Benchmark for Ba2In5As5 (Pnma)

Volume: experiment: 28.03 Å³/atom (293 K, diffraction) | calculated: r2SCAN+rVV10 28.33 Å³/atom